Simulation summary

Measurements on Nb2O5 (C2/c) find a volume of 11.91 Å³/atom (diffraction). diniobium pentoxide (Pmmn) was studied in PBEsol, where its volume equals 14 Å³/atom.

The (100) surface of Pd2InAs (Pmn21) (3.5 Å film) was studied in LDA, where its electronic density of states near the Fermi level (within about 0.2 eV) equals 0.664 states/eV per atom.

ordered Na0.75Li0.25F (Pm-3m) was studied in r2SCAN+rVV10 (remark: doubtful: the cell and its end members may not have kept one structure), where its mixing energy relative to LiF and NaF in the Fm-3m structure equals 52.83 meV atom⁻¹.

Within PBEsol, a neutral Ru-on-Ir antisite in RuIrO4 (Cmmm) (under -1.5% of biaxial strain in the (100) plane ({110} on the underlying tetragonal axes), 24-atom cell) is found to have an electronic density of states near the Fermi level (within about 0.4 eV) of 0.517 states/eV per atom.

Mg2ZnO3(10-10) surface (P-3m1) (5.2 Å film) was studied in PBEsol, where its specific surface energy equals 2.3 J/m^2.

Within PBEsol, neutral hydrogen at an interstitial site in theta-tantalum(III) nitride (36-atom cell, N-rich) (remark: doubtful: it includes the strain energy of another functional's geometry) is found to have a defect formation enthalpy ΔHf of 0.7 eV.

Pt6Ge2Si (P-6) was studied in r2SCAN (remark: doubtful: it includes the strain energy of another functional's geometry), where its formation energy from the elements equals -0.4 eV atom⁻¹.

Within PET-OMAD-S (machine-learned potential), NaMoO2(11-20) surface (R-3m) (5.6 Å film) is found to have a specific surface energy of 0.9 J/m^2.